Simulation summary

Crystal, Symmetry, Method, Volume per atom [Å3/atom], experiment
Ba₃O₉Sc₄, R-3m, r2SCAN meta-GGA, 14.4, -
GeTeTh, I4/mmm, r²SCAN+rVV10, 27.1, -
AsKZn, P6₃/mmc, HSE06 hybrid DFT, 26.8, volume = 26.43 Å³/atom (diffraction)
GeSmZn, P6₃/mmc, r2SCAN meta-GGA, 21.0, -
Ge₂Te₃, C2/c, r²SCAN+rVV10, 34.8, -
Gd₂PdSb₄, P-4m2, r2SCAN meta-GGA, 26.4, -
In₃Se₄, R-3m, r²SCAN+rVV10, 28.7, -
Co₅GaMn₆, Cmmm, r2SCAN meta-GGA, 12.3, -
BaC₂F₂O₆Pb₂, R-3m, r²SCAN+rVV10, 13.6, "volume = 14.03 Å³/atom (293 K, diffraction)"
IrNi₄, I4/m, r2SCAN meta-GGA, 11.4, -
CoPt₂Ti, P4/mmm, r2SCAN meta-GGA, 14.0, -
Ba7SrPt8Te8O48, P312, r²SCANh, 15.2, -
GaGeO3, C2/c, HSE06 hybrid DFT, 12.2, -
GeK₃Te₃, C2/c, r²SCAN+rVV10, 36.8, volume = 37.66 Å³/atom (diffraction)
As₃CsHf₂O₁₂, R-3c, r2SCAN meta-GGA, 16.2, -
AgNiSc₂, P4/mmm, r2SCAN meta-GGA, 17.7, -
Hf₇Pd₁₆Sn₈Y, Fm-3m, r2SCAN meta-GGA, 17.8, -
GaN₄PZn₂, I-4, r2SCAN meta-GGA, 10.6, -
Mn₂O₅V, Pnma, HSE06 hybrid DFT, 12.2, -
BO₃Tl, R-3c, r2SCAN meta-GGA, 11.5, -
O₂₄P₆SnTi₃Tl₂, R3, HSE06 hybrid DFT, 13.3, -
LaMo₂O₉Sb, C2/c, r2SCAN meta-GGA, 17.1, -
Mg₁₈MnO₂₇Zn₈, R-3m, r2SCAN meta-GGA, 9.5, -
SScSe₂, Cmcm, r²SCAN+D4, 20.1, -
C₁₈Hf₃₆Si₁₇Zr, P-6m2, r2SCAN meta-GGA, 15.6, -
Ag12InAl11Se12S12, P1, r²SCANh, 23.1, -
AgF₆O₂SbSe, P2₁/c, r2SCAN meta-GGA, 15.5, -
CHfZr, Imma, r2SCAN meta-GGA, 16.9, -
L12 NbZn₃, -, r2SCAN meta-GGA, 14.8, volume = 15.22 Å³/atom (diffraction)
Cu3(AsO4)2, P-1, HSE06 hybrid DFT, 12.3, Cu3(AsO4)2 (P21/c): volume = 11.89 Å³/atom (diffraction)
Ca5Si3, I4/mcm, r2SCAN meta-GGA, 26.9, volume = 27.13 Å³/atom (diffraction)
Ca₂CoIrO₆, P2₁/c, r2SCAN meta-GGA, 11.2, -